DFT results

DFT-HSE06 predicts that disodium cyanamide [C2/m] has a computed minimum direct band gap of 4.72 eV.
a fit to the RPA's screening (on r2SCAN's bands) predicts that KLuP2S6 [P312] has an inverse screening length of 1.20 Å⁻¹.
r2SCAN+U fit to orders gives MnPd2F6 [P-31m] (transition: Curie) a Weiss constant from a fit to ordered spin states of -493 K, a spin-wave bandwidth (total-energy mapping method) of 108 meV and a magnon stiffness by total-energy mapping analysis of 1674 meV Å².
DFT-r2SCAN predicts that Mn2CoH7 [R-3m] has a crystallographic density D_x of 3.48 g/cc, a decomposition energy ΔE_d (compound minus competing phases) of 8 meV/atom and an E_coh per atom of 2.82 eV/atom.
DFT-PBE gives Li2CePb3 [P-3m1] a magnetic moment per atom of 0.0 Bohr magnetons per atom.
r2SCAN+rVV10 predicts that CaYAgS3 [C2/m] has an E_form of -1.9 eV/atom.
DFT-r2SCAN predicts that Co3Ni [Fm-3m] has a crystallographic density D_x of 8.98 g/cc, a decomposition energy ΔE_d (compound minus competing phases) of 66 meV/atom, an E_coh per atom of 4.66 eV/atom and a DOS(E_F) of 0.81 per eV per atom.
r2SCAN+rVV10 gives strontium metavanadate [C2/m] (non-spin-polarized) a cell volume per atom of 13 Å³/atom. As measured, SrV2O6 (Pnma) has a volume of 12.49 Å³/atom (diffraction).
DFT-r2SCAN gives Rb2CdPb [Cmcm] a magnetic moment per atom of 0.0 Bohr magnetons per atom.
DFT-HSE06 gives SrCdGeS4 [Ama2] a computed minimum direct band gap of 3.40 eV. Measurements on it find a band gap of 2.6 eV (orthorhombic).
r2SCAN+U predicts that Li11Mn2Rh4Ir3O20 [P-1] has a cell volume per atom of 9 Å³/atom.
r2SCAN+rVV10 gives AgAuCl2 [P4122] a cell volume per atom of 25 Å³/atom.